Simulation summary

According to PBE0, RbPb2Cl5 (P2_1/c) (r2SCAN+rVV10 optimized structure) has a calculated band gap of 5.29 eV. In the lab, it shows a band gap of 4.83 eV (monoclinic). At the r2SCAN+rVV10 level, aragonite CaCO3 (Pnma) shows a calculated band gap of 4.86 eV. At the DD-r2SCANH with spin-orbit coupling level, thorianite (thorium(IV) oxide) (single point on the r2SCAN geometry) shows a calculated band gap of 6.90 eV. Measurements on it find a band gap of 5.4 eV (fluorite (cubic), single crystal, spectroscopic ellipsometry). At the B3LYP level, CsInCl3 (I4/m) shows a calculated band gap of 3.29 eV. In the lab, it shows an optical gap of 3.0 eV (charge-ordered distorted double perovskite, 300 K, optical absorbance). At the optB88-vdW level, NaBa2Cu3S5 (C2/m) shows a calculated band gap of 0.39 eV. At the r2SCAN+D3 level, mullite-type Bi2Ga4O9 shows a calculated band gap of 3.40 eV. When it is measured, the band gap is 2.75 eV (powder). According to r2SCAN+D3, InSb2Se4Br (C2/m) has a calculated band gap of 1.30 eV. When it is measured, the band gap is 1.35 eV (UV-vis diffuse reflectance). At the an optimally tuned hybrid with spin-orbit coupling level, tetragonal perovskite barium metatitanate (single point on the r2SCAN geometry) shows a calculated band gap of 3.53 eV. In experiments on BaTiO3 (P4mm), the band gap is 3.3 eV (n-type). According to r2SCAN, chromium tetraphosphide (CrP4) (C2/c) has a calculated band gap of 0.15 eV. At the HSE06 level, γ-bismuth tungsten oxide (single point on the r2SCAN geometry) shows a calculated band gap of 3.36 eV. According to G₀W₀@HSE06, claudetite (As2O3) (P21/c) (on the r2SCAN+rVV10 structure) has a calculated band gap of 6.35 eV. In the lab, it shows a band gap of 4.0 eV (monoclinic). According to r2SCAN0, CsCl-type caesium auride has a calculated band gap of 2.06 eV. In experiments on it, the optical gap is 2.6 eV (optical absorption). At the B3LYP level, tugarinovite (molybdenum(IV) oxide) shows a calculated band gap of 0.64 eV. According to RPBE, Ba2V4Te3O18 (C2/c) (remark: it relaxed far from the starting structure) has a calculated band gap of 2.96 eV. At the BLYP level, Ca2Mg5Si8O22(OH)2 (C2/m) shows a calculated band gap of 4.88 eV. At the RPBE level, manganese(II) niobate (MnNb2O6) (Pbcn) shows a calculated band gap of 1.87 eV.